Simulation summary

With PBEsol+SOC, we obtain for BeTe in P42/mnm a computed Eg (direct) of 1.880 eV. Experiment gives BeTe (F-43m) a smallest direct gap of 4.1 eV (298 K).

Calculations on rhombohedral ordered Ga0.4Al0.6P in R3m (P = 1 GPa) with DFT (PBEsol) (remark: without LO-TO splitting) yield a maximum zone-center phonon frequency (no LO-TO splitting) of 467 cm^-1.

With DFT (PBEsol), we obtain for tetragonal strontium selenate in I41/a (biaxially strained by -0.75% in the (001) plane) a lowest q = 0 optical phonon frequency ν_opt (minus sign if imaginary) of 102.2 cm^-1, an average high-frequency dielectric constant of 3.217, an isotropically averaged refractive index n(λ → ∞) of 1.794 and a birefringence Δn (ne − no) of -0.015.

With LDA+U, we obtain for EuAl2GaSi in I4mm a net spin moment of 1.42 μB/atom.

Calculations on Zn3S2Se in P3m1 (+1.5% biaxial strain in the (0001) plane) with r2SCAN meta-GGA yield a computed Eg (direct) of 2.149 eV.

Calculations on trigonal RhAgCs2Cl6 in P-3m1 (biaxially strained by -2% in the (10-10) plane) with GLLB-SC yield a computed Eg (direct) of 2.738 eV.

With MACE-MPA-0+D3(BJ) (machine-learned potential), we obtain for HfS3 in P21/m (+3.6% shear strain between [100] and [010]) (remark: without LO-TO splitting) a maximum zone-center phonon frequency (no LO-TO splitting) of 482 cm^-1. Experiment gives unstrained HfS3 (monoclinic P2_1/m, P21/m) a highest zone-centre phonon of 524 cm⁻¹ (single crystal, 300 K, Raman).

Calculations on LaAlF6 in Fm-3m with rSCAN (remark: doubtful: it includes the strain energy of another functional's geometry) yield an enthalpy of formation of -4.10 eV atom⁻¹.

Calculations on wurtzite boron nitride (biaxially strained by -0.5% in the (11-20) plane) with DFT (PBEsol) (remark: without LO-TO splitting) yield a maximum zone-center phonon frequency (no LO-TO splitting) of 1124 cm^-1. In the lab, unstrained BN (hexagonal, AA' stacking, P63/mmc) shows a highest zone-centre phonon of 1366 cm⁻¹ (Raman spectroscopy).

Calculations on Li2ZnCl2Br2 in Cmmm with PET-MAD-S 1.6 (machine-learned potential) yield a compression modulus of 27 GPa.

Calculations on trigonal SnInBaH in P3m1 with vdW-DF-C09 yield an enthalpy of formation of -0.59 eV atom⁻¹.

With DFT (PBEsol), we obtain for orthorhombic barium orthoplumbate in Pbam an enthalpy of formation of -2.03 eV atom⁻¹.

With r2SCAN meta-GGA, we obtain for rhombohedral SnPb3MgS5 in R3m (-1.2% [0001] uniaxial strain) a strain energy per atom of 0.742 meV per atom and a uniaxial stress σ (positive in tension) of -0.798 GPa.

With HSE06 hybrid DFT, we obtain for chalcopyrite silver aluminum selenide (+1% [001] uniaxial strain) a computed electronic band gap of 2.32 eV. When unstrained AgAlSe2 (chalcopyrite, I-42d) is measured, the band gap is 2.55 eV.

With SCAN, we obtain for cubic In2Rh in Fm-3m a cell volume per atom of 20.8 A^3/atom.

Calculations on hexagonal Sn2Al3AgCa3 in P-62m with rSCAN (remark: doubtful: it includes the strain energy of another functional's geometry) yield an enthalpy of formation of -0.49 eV atom⁻¹.

Calculations on Cd5S2Se3 in R3m (-1% biaxial strain in the (0001) plane) with DFT (PBEsol) yield a cell volume per atom of 26.4 A^3/atom.

Calculations on monoclinic Be2Ge2P3Sb in C2 with PBEsol+D3(BJ) yield a hole effective mass (harmonic mean over directions) of 0.193 m₀.

With HISS, we obtain for BiAs3S2Te4 in R3m a computed Eg (direct) of 0.766 eV.

Calculations on Pd5Si in R32 with r2SCAN+SOC yield a cell volume per atom of 14.4 A^3/atom.

Calculations on orthorhombic Al2Mo in Cmmm with HSE06 hybrid DFT (remark: without LO-TO splitting) yield a maximum zone-center phonon frequency (no LO-TO splitting) of 424 cm^-1.

With HSE06 hybrid DFT, we obtain for Ba2Ag2SeTeF2 in P4mm (+1.5% biaxial strain in the (100) plane) a computed Eg (direct) of 2.064 eV, a strain energy per atom of 2.835 meV per atom and an average in-plane stress (σxx + σyy)/2 (tensile > 0) of 1.240 GPa.

With HSE06 hybrid DFT, we obtain for CrB-type YGe in Cmcm (uniaxial strain ∥ [100]: -3.6%, transverse dimensions constant) a computed electronic band gap of 0.00 eV. In experiments on unstrained YGe (Cmcm), the band gap is 0 eV (metallic, no gap).

Calculations on Pt2B in P63/mmc (+1.5% biaxial strain in the (0001) plane) with HSE06 hybrid DFT (remark: without LO-TO splitting) yield a maximum zone-center phonon frequency (no LO-TO splitting) of 498 cm^-1.

With HSE06 hybrid DFT, we obtain for trigonal LuNaTe2 in P-3m1 (remark: doubtful: it includes the strain energy of another functional's geometry) an enthalpy of formation of -1.47 eV atom⁻¹.

Calculations on tetragonal aluminum thiophosphate in I-4 with DFT (PBEsol) yield a cell volume per atom of 21.9 A^3/atom. In experiments on AlPS4 (P222), the volume is 23.99 Å³/atom (diffraction).

Calculations on rhombohedral SnAu2Sb2 in R-3m with DFT (PBEsol) yield a density of states within about 0.2 eV of the Fermi energy of 0.493 states/eV per atom, a G_VRH of 19.92 GPa, an E_Hill of 55.46 GPa, a C11 of 117.8 GPa, a C12 of 66.08 GPa and a C13 of 77.01 GPa.

With BEEF-vdW, we obtain for orthorhombic Zr2LaKO6 in Imm2 an enthalpy of formation of -3.26 eV atom⁻¹.

With r2SCAN+D3(BJ), we obtain for Ge3N4 in P31c (+2.4% uniaxial strain along [11-20]) a cell volume per atom of 12.4 A^3/atom.

Calculations on tetragonal Fe2CrCSn in P4/mmm (+1.5% [001] uniaxial strain) with DFT (PBEsol) yield a net spin moment of 0.55 μB/atom.

With DFT (PBEsol), we obtain for rhombohedral ordered CdS0.2Te0.8 in R3m a cell volume per atom of 32.2 A^3/atom.

With SCAN+rVV10, we obtain for cubic BiLiCs2Br6 in Fm-3m a cell volume per atom of 33.9 A^3/atom.